DFT results

Compound & Symmetry & Theory & Result & experiment \\
\hline
Tl₂KCsO₂ & P-1 & r²SCAN & density 6.379 g/cm3; mean NN distance 2.493 Å; lattice constant a 7.194 Å; cell parameter along the b axis 7.407 Å; unit-cell parameter c 7.420 Å; average bond length from K to its 3 closest atoms 2.709 Å & - \\
Ga₂InSc₂N₅ & Cm & GGA-PBE & density 6.124 g/cm3; mean NN distance 2.135 Å; lattice constant a 10.34 Å; cell parameter along the b axis 3.148 Å; unit-cell parameter c 7.782 Å; lattice angle β of the conventional cell 117.5 ° & - \\
Ga₃In₃As₂PSb₃ & Pm & GGA-PBEsol & density 5.454 g/cm3; mean NN distance 2.532 Å; lattice constant a 7.426 Å; cell parameter along the b axis 4.287 Å; unit-cell parameter c 10.52 Å; lattice angle β of the conventional cell 90.02 ° & - \\
Mg₂SiGeN₄ & Pc & GGA-PBEsol & density 3.806 g/cm3; mean NN distance 1.843 Å; lattice constant a 5.086 Å; cell parameter along the b axis 5.387 Å; unit-cell parameter c 8.275 Å; lattice angle β of the conventional cell 127.8 ° & - \\
Cr₃AlZn₂S₈ & R-3m & GGA-PBE & density 3.738 g/cm3; mean NN distance 2.370 Å; lattice constant a 7.106 Å; unit-cell parameter c 17.38 Å; average bond length from Cr to its 6 closest atoms 2.411 Å; average bond length from Al to its 6 closest atoms 2.416 Å & - \\
Ag2AlInTe4 & C2 & r²SCAN & density 5.570 g/cm3; mean NN distance 2.699 Å; average bond length from In to its 4 closest atoms 2.816 Å; average bond length from Al to its 4 closest atoms 2.636 Å & - \\
Zn3WN4 & Pmn21 & r²SCAN & density 7.392 g/cm3; mean NN distance 1.932 Å; lattice constant a 6.524 Å; cell parameter along the b axis 5.646 Å; unit-cell parameter c 5.318 Å; average bond length from W to its 4 closest atoms 1.878 Å & a = 6.56, b = 5.681, c = 5.324 Å (synchrotron powder XRD, on the paper's own axes) \\
ordered AlP₀.₇₅Sb₀.₂₅ & Cm & r²SCAN & density 2.973 g/cm3; mean NN distance 2.400 Å; average bond length from Sb to its 4 closest atoms 2.581 Å & - \\
SnSi₃S₄Se₄ & P1 & GGA-PBEsol & density 3.572 g/cm3; mean NN distance 2.211 Å; lattice constant a 6.053 Å; cell parameter along the b axis 6.130 Å; unit-cell parameter c 8.158 Å; average bond length from Si to its 4 closest atoms 2.215 Å & - \\
InCuNi₂ & P-6m2 & GGA-PBEsol & density 8.328 g/cm3; mean NN distance 2.472 Å; lattice constant a 4.864 Å; unit-cell parameter c 8.633 Å; average bond length from Cu to its 13 closest atoms 2.846 Å & - \\
Mo₂CrW₃N₆ & R3 & GGA-PBEsol & density 12.70 g/cm3; mean NN distance 2.112 Å; lattice constant a 4.868 Å; unit-cell parameter c 16.80 Å; average bond length from Mo to its 6 closest atoms 2.165 Å; average bond length from Cr to its 6 closest atoms 2.095 Å & - \\
NbTaY₆O₁₄ & C2/m & GGA-PBEsol & density 6.014 g/cm3; mean NN distance 2.084 Å; lattice constant a 10.42 Å; cell parameter along the b axis 7.349 Å; unit-cell parameter c 7.435 Å; lattice angle β of the conventional cell 90.02 ° & - \\
Na2CuAgCo4O8 & P-1 & r²SCAN & density 6.332 g/cm3; mean NN distance 2.008 Å; lattice constant a 5.616 Å; cell parameter along the b axis 5.737 Å; unit-cell parameter c 5.753 Å; average bond length from Ag to its 6 closest atoms 2.380 Å & - \\
WZrHf₂O₈ & P-4m2 & GGA-PBEsol & density 9.915 g/cm3; mean NN distance 2.078 Å; lattice constant a 3.559 Å; unit-cell parameter c 10.05 Å; average bond length from Hf to its 8 closest atoms 2.196 Å; average bond length from Zr to its 8 closest atoms 2.203 Å & - \\
ordered Al₀.₅Ga₀.₅As & P4/mmm & GGA-PBE & density 5.347 g/cm3; mean NN distance 2.672 Å; average bond length from Al to its 6 closest atoms 2.675 Å; average bond length from Ga to its 6 closest atoms 2.675 Å & - \\
InAgCs₂Br₃Cl₃ & Fmm2 & GGA-PBEsol & density 4.582 g/cm3; mean NN distance 2.832 Å; lattice constant a 10.43 Å; cell parameter along the b axis 10.86 Å; unit-cell parameter c 10.68 Å; average bond length from Cl to its 2 closest atoms 2.607 Å & - \\
AlIn₂ScN₄ & Cmmm & GGA-PBE & density 6.319 g/cm3; lattice constant a 6.439 Å; cell parameter along the b axis 12.82 Å; unit-cell parameter c 4.554 Å & - \\
Ba₃K & Fm-3m & GGA-PBEsol & density 3.050 g/cm3; mean NN distance 4.304 Å; lattice constant a 9.940 Å; average bond length from K to its 8 closest atoms 4.304 Å; average bond length from Ba to its 8 closest atoms 4.304 Å & - \\
Al₃InSc₂N₆ & P31m & GGA-PBEsol & density 4.096 g/cm3; mean NN distance 1.944 Å; lattice constant a 5.685 Å; unit-cell parameter c 5.354 Å; average bond length from In to its 4 closest atoms 2.118 Å; average bond length from Sc to its 4 closest atoms 2.055 Å & - \\
Al₃ScYN₅ & Cm & GGA-PBEsol & density 4.628 g/cm3; mean NN distance 2.066 Å; lattice constant a 10.08 Å; cell parameter along the b axis 3.034 Å; unit-cell parameter c 7.562 Å; lattice angle β of the conventional cell 117.9 ° & - \\
CdMgZn3O5 & Cm & GGA-PBE & density 5.238 g/cm3; mean NN distance 2.014 Å; lattice constant a 11.07 Å; cell parameter along the b axis 3.327 Å; unit-cell parameter c 8.187 Å; lattice angle β of the conventional cell 119.7 ° & - \\
SnSi₅C₆ & Cm & GGA-PBEsol & density 4.092 g/cm3; mean NN distance 1.900 Å; lattice constant a 10.49 Å; cell parameter along the b axis 3.159 Å; unit-cell parameter c 8.964 Å; lattice angle β of the conventional cell 115.2 ° & - \\
ordered Mg₀.₅Zn₀.₅Te & P-4m2 & GGA-PBE & density 4.479 g/cm3; mean NN distance 2.724 Å; average bond length from Zn to its 4 closest atoms 2.698 Å; average bond length from Mg to its 4 closest atoms 2.801 Å & - \\
InAlSc₄N₆ & Cm & GGA-PBE & density 4.983 g/cm3; mean NN distance 2.202 Å; lattice constant a 16.44 Å; cell parameter along the b axis 3.167 Å; unit-cell parameter c 5.499 Å; lattice angle β of the conventional cell 109.2 ° & - \\
Cu₃InY₂O₆ & C2/m & GGA-PBEsol & density 5.465 g/cm3; mean NN distance 1.919 Å; lattice constant a 5.981 Å; cell parameter along the b axis 10.36 Å; unit-cell parameter c 6.025 Å; lattice angle β of the conventional cell 109.4 ° & - \\
ordered Si₀.₃₇₅Ge₀.₆₂₅ & P-43m & GGA-PBEsol & density 4.257 g/cm3; mean NN distance 2.415 Å; lattice constant a 5.588 Å; average bond length from Ge to its 4 closest atoms 2.425 Å; average bond length from Si to its 4 closest atoms 2.411 Å & - \\
Si2TeS3 & C2 & GGA-PBE & density 2.924 g/cm3; mean NN distance 2.225 Å; lattice constant a 10.46 Å; cell parameter along the b axis 5.752 Å; unit-cell parameter c 6.137 Å; lattice angle β of the conventional cell 120.6 ° & - \\
HgMg₅STe₃Se₂ & Cm & GGA-PBEsol & density 4.248 g/cm3; mean NN distance 2.596 Å; lattice constant a 16.09 Å; cell parameter along the b axis 4.370 Å; unit-cell parameter c 10.31 Å; lattice angle β of the conventional cell 105.2 ° & - \\
Zn2HfGeO6 & R3 & GGA-PBEsol & density 7.572 g/cm3; mean NN distance 1.936 Å; lattice constant a 5.138 Å; unit-cell parameter c 13.75 Å; average bond length from Hf to its 6 closest atoms 2.074 Å; average bond length from Ge to its 6 closest atoms 1.911 Å & - \\
MoSnO₅ & Pmc2₁ & r²SCAN & density 4.382 g/cm3; mean NN distance 1.834 Å; lattice constant a 3.406 Å; unit-cell parameter c 5.455 Å; average bond length from Mo to its 4 closest atoms 1.792 Å & - \\
Pb₃SnTeSe₃ & Pm & rVV10 & density 7.226 g/cm3; mean NN distance 3.043 Å; average bond length from Pb to its 3 closest atoms 3.102 Å & - \\
ZrHfN₂O & Cm & GGA-PBEsol & density 8.824 g/cm3; mean NN distance 2.106 Å; lattice constant a 13.49 Å; cell parameter along the b axis 3.266 Å; unit-cell parameter c 8.167 Å; lattice angle β of the conventional cell 100.0 ° & - \\